TaNb₃ (Fm-3m) by GGA-PBE => mass density 10.52 g/cc, nearest-neighbor distance averaged over all atoms 2.867 Å, a-axis lattice constant 6.621 Å, average nearest-neighbor distance around Nb (CN = 8) 2.867 Å, average nearest-neighbor distance around Ta (CN = 8) 2.867 Å
(1 1 1) Ag surface, 21.5 Å thick film by LDA (remark: doubtful: it includes the strain energy of another functional's geometry) => surface energy per unit area 1.1 J m⁻² [experiment: Ag (Fm-3m): mean surface energy 1.14 J/m² (crystal-vapor)]
(1 0 0) Pb₄SnSe₅ surface (I4/mmm), 8.5 Å thick film by GGA-PBE (remark: doubtful: it includes the strain energy of another functional's geometry) => surface energy per unit area 0.3 J m⁻²
Rb₄AgFeF₈ (C2/m), neutral Ag antisite on the Rb site (site 1 of 2), 28 atoms per supercell by r²SCAN (remark: not the ground state; doubtful: the moment doesn't fit the electron count, so bands are partly filled on this k-mesh) => total magnetic moment per cell 9.837 Bohr magnetons, maximum local spin moment 3.941 Bohr magnetons
GaBP₂ (P-4m2) by r²SCAN => theoretical widest gap in the density of states around EF 0.658 eV, theoretical ε(lowest unoccupied) − ε(highest occupied) 0.658 eV
TiZnRh₂ (P4/mmm) by GGA-PBE (remark: doubtful: it includes the strain energy of another functional's geometry) => mixing enthalpy with respect to Pm-3m TiRh₃ and Pm-3m TiZn₃ -247.1 meV/atom
Mg₂STe (P3m1), neutral Mg vacancy (next to 1 S and 3 Te), pure-element reservoirs, 36-atom supercell by r²SCAN => defect formation energy 4.1 eV
Hf2ZrSSe5 (Cm), sheet, 2 layers by rev-vdW-DF2 => theoretical band gap Eg 0.5 eV
4H-GaSe, Fe incorporated on the Ga sublattice (site 1 of 4), Fe doping level: 4.17% by PBE+D3(BJ) => a-axis lattice constant 3.786 Å, cell parameter along the c axis 31.58 Å, mean dopant-site bond length (CN = 4) 2.405 Å, change in cell volume per atom -0.618 %
Sn₂GeSe₆ (P-3m1), Nb incorporated on the Sn sublattice, substitution level 1/8 by rev-vdW-DF2 (remark: doubtful: the average over energy may be far from the value at the Fermi level itself, and can even change the other way) => density of states within about 0.4 eV of the Fermi energy 0.299 states/eV per atom
(0001) Re₃Ni surface (P6₃/mmc), 8.7 Å thick film by GGA-PBE => workfunction 5.3 eV
(1 0 0) HfTiO₄ surface (C2/m), 10.3 Å thick film by GGA-PBEsol => valence band maximum below the vacuum level 6.1 eV
MgZnO2 (C2/m), (010) surface, 4.5 Å film by r²SCAN => valence band maximum below the vacuum level 4.5 eV
(0 1 0) PtPdSi₂ surface (Pmc2₁), 6.0 Å thick film by r2SCAN+SOC => workfunction 5.0 eV
TiVS4 (P2/m) by PBE+D3(BJ) => density of states within about 0.2 eV of the Fermi energy 0.570 states/eV per atom
HfZr₂N₃ (P-3m1) by GGA-PBEsol => atomic volume 12 Å3/atom
TiNbCu2 (P2/m), (100) surface, 4.8 Å film by r²SCAN => density of states within about 0.2 eV of the Fermi energy 1.235 states/eV per atom
ScBi2FeO6 (R3) by r²SCAN (remark: not the ground state) => maximum local spin moment 3.856 Bohr magnetons
HfZr₃S₈ (P1) by GGA-PBE (remark: doubtful: it includes the strain energy of another functional's geometry) => mixing enthalpy with respect to Pca21 ZrS₂ and Pca21 HfS₂ 0.043 meV/atom
Pb2FeTaO6 (P4/mmm) by AM05 (remark: not the ground state) => theoretical band gap Eg 0.0 eV
(10-10) GaAl₅N₆ surface (P31m), 9.4 Å thick film by LDA => E_vac − E_CBM 3.3 eV
Pb4Se3S (Pm-3m) by rVV10+SOC => atomic volume 30 Å3/atom
Zr₂TiSnN₄Cl₄ (Fmm2), two-dimensional (2D) nanosheet, 1 ML by PBE+D3(BJ) => cleavage energy Ecl 0.2 J m⁻²
PbSiGeC (I212121) by rSCAN (remark: doubtful: it includes the strain energy of another functional's geometry) => mixing enthalpy with respect to P-4m2 PbSiGe₂ and P-4m2 PbSiC₂ 130.8 meV/atom
Ca, slab cut parallel to the (110) plane, slab thickness of about 10 Å by PW91 => density of states within about 0.2 eV of the Fermi energy 1.383 states/eV per atom
Ga3AlAs2Sb2 (P3m1) by LDA => density of states within about 0.4 eV of the Fermi energy 0.052 states/eV per atom
(11-20) HfMoN₂ surface (P-6m2), 7.4 Å thick film by GGA-PBEsol => surface energy per unit area 1.8 J m⁻²
1T-HfSe₂, two-dimensional (2D) nanosheet, 5 ML by PBE0@PBE => theoretical band gap Eg 1.8 eV [experiment: bulk HfSe2 (P-3m1): band gap 1.1 eV]
PdNiSi₂ (Pmn2₁) by GGA-PBE => ΔHf -0.5 eV atom⁻¹
(0 0 1) Ag₄WO₄ surface (I4/mmm), 9.7 Å thick film by r²SCAN => E_vac − E_CBM 3.7 eV
Sn2SiGe3 (P3m1) by GGA-PBEsol => θD^el 297.9 K
Al2PAs (C2) by PBE+D3(BJ) => theoretical band gap Eg 1.3 eV